First-principles data

Compound; Symmetry; Case; experiment; Method; Remark; Result
TaBaO3; Pm-3m; -; -; PBE; doubtful; DOS near EF (about ±0.2 eV) 0.234 states/eV per atom
CaPb2I6; P3m1; +1.5% biaxial strain parallel to (0001); -; LDA; -; conduction-band effective mass 0.31 m_0
TlSr; Pm-3m; -; -; PW91; without LO-TO splitting; highest-frequency Γ mode without LO–TO splitting 86 cm-1
ordered Mo0.5W0.5SSe; P-6m2; -; -; LDA; -; conduction-band effective mass 0.49 m_0
PtMo; P4/mmm; -; -; PBE; -; lowest Γ-point phonon frequency excluding acoustic modes (imaginary reported as negative) 129.2 cm-1
PbCd4S4Se; I-4m2; -1.5% biaxial strain in the (100) plane; -; PBE+D3; -; reciprocal of the direction-averaged inverse hole effective mass 1.419 m_0
Hf2ScKO6; I-42m; -; -; LAK; doubtful; conduction-band effective mass 5.92 m_0
h-MgO; -; -; MgO (Fm-3m): band gap = 7.7 eV (approximate); HSE03; -; calculated minimum direct band gap 4.730 eV
CaCu5-type Ni5La; P6/mmm; +1.6% biaxial strain parallel to (0001); unstrained Ni5La (P6/mmm): band gap = 0 eV (a metal, no gap); PBE; -; calculated VBM–CBM gap 0.0 eV
GeBi2Te4; -; 2D sheet, biaxial in-plane strain ε = +1.6%; -; MACE-MPA-0 (machine-learned potential); -; lowest Γ-point phonon frequency excluding acoustic modes (imaginary reported as negative) 25.34 cm-1
ordered CuGa0.5Al0.5O2; P-3m1; under uniaxial strain of +2% in the [0001] direction; unstrained CuGa0.5Al0.5O2 (alloy, R-3m): band gap = 2.84 eV (optical absorption); B3LYP; -; calculated VBM–CBM gap 3.2 eV
SnAuLu; P6_3mc; at 6 GPa; -; PBEsol; -; "unit-cell edge length a 4.536 angstrom; c-axis lattice parameter 7.009 angstrom; mass density 13.05 g/cm^3; average nearest-neighbor distance 2.770 angstrom; shortest Sn nearest-neighbour distance 2.707 angstrom; maximum distance from Sn to its first-shell neighbors 3.250 angstrom"
L10 PdFe; -; -; -; PET-OMat-S (machine-learned potential); -; energy relative to the P3m1 phase -63.38 meV atom⁻¹
Li2SrTa2Se7; I4/mmm; -; -; PBE; -; E_form -0.9 eV/atom
ZrPbO3; P4mm; -; ZrPbO3 (Pbam): volume = 14.25 Å³/atom (300 K, diffraction); r2SCAN; -; atomic volume 15 A^3/atom
ordered NiSi0.25Ge0.75; Pm; +1% biaxial strain parallel to (001); -; r2SCAN; -; "DOS near EF (about ±0.2 eV) 0.281 states/eV per atom; energy relative to the unstrained structure 1.990 meV atom⁻¹; average in-plane stress (tensile positive) 2.459 GPa"
ordered Hf0.5Zr0.5SeTe; -; 2D sheet, uniaxially strained by +6% along a shortest lattice vector; -; WC; -; calculated VBM–CBM gap 0.0 eV
CdI2; -; sheet; -; PBEsol; -; electron affinity (EA) 3.8 eV
V2WNbO8; P2/m; -; -; MACE-MPA-0 (machine-learned potential); "doubtful: it relaxed to a cell whose proportions differ from the given one's by over 8%; without LO-TO splitting"; highest-frequency Γ mode without LO–TO splitting 776 cm-1
GeBi2Ga2Te7; P3m1; at 3 GPa; -; r2SCAN+rVV10; doubtful: two programs disagree under rev-vdW-DF2; c-axis lattice parameter 22.96 angstrom
ordered Mg0.5Zn0.5Sn0.5Ge0.5O3; R3; at 4 GPa; -; RPBE; -; reciprocal of the direction-averaged inverse hole effective mass 2.277 m_0
WCrCuAl5; P4/mmm; -; -; PBE; -; atomic volume 14 A^3/atom
LaSbIn2O6; P-3m1; at 6 GPa; -; HSE06@PBE; -; calculated minimum direct band gap 3.410 eV
Al2InP2As; P3m1; [1-100]–[11-20] shear strain: +2.25%; -; PBE+D3(BJ); -; conduction-band effective mass 0.36 m_0
ordered PbS0.5Se0.5; P4/mmm; -; -; PBEsol; -; "unit-cell edge length a 4.249 angstrom; c-axis lattice parameter 6.004 angstrom; mass density 8.050 g/cm^3; average nearest-neighbor distance 3.002 angstrom; shortest S nearest-neighbour distance 3.002 angstrom; maximum distance from S to its first-shell neighbors 3.004 angstrom"
ordered Sn0.5Si0.5O2; P2; uniaxially strained by +1.5% along [010], zero transverse strain; -; PBE; -; calculated VBM–CBM gap 2.6 eV
Pt3IrGe2Si2; Pm; -; -; revPBE; -; calculated VBM–CBM gap 0.0 eV
NiPd2RuGe2; P-4m2; -; -; PBEsol; -; atomic volume 14 A^3/atom
YCa2CP; P4/mmm; -; -; r2SCAN+rVV10; doubtful: it includes the strain energy of another functional's geometry; E_form -0.6 eV/atom
cubic Cs3Sb; Fm-3m; +2.4% uniaxial strain along [110]; -; PBEsol; without LO-TO splitting; highest-frequency Γ mode without LO–TO splitting 75 cm-1
ordered Ga1.5Al0.5O3; Cm; -1.6% biaxial strain parallel to (001); Ga1.5Al0.5O3 (alloy, monoclinic beta, C2/m): band gap = 5.15 eV (film, XPS energy loss onset); HSE06@PBE; -; calculated minimum direct band gap 4.889 eV
TiTlCsBr6; P3m1; -; -; PBEsol; -; E_form -1.4 eV/atom